Simulation summary

Calculations on rocksalt VN (space group Fm-3m) with PET-OMat-S (machine-learned potential) yield a bulk modulus B0 of 283 GPa. As measured, VN (Fm-3m) has a bulk modulus of 268 GPa (single crystal, film, Voigt-Reuss-Hill average of measured single-crystal elastic constants). Calculations on In2O3 (space group R-3) with CHGNet 0.3.0+D3(BJ) (machine-learned potential) yield a V/N of 14 Å^3/atom. Experimentally, In2O3 (R-3c) has a volume of 12.61 Å³/atom (diffraction).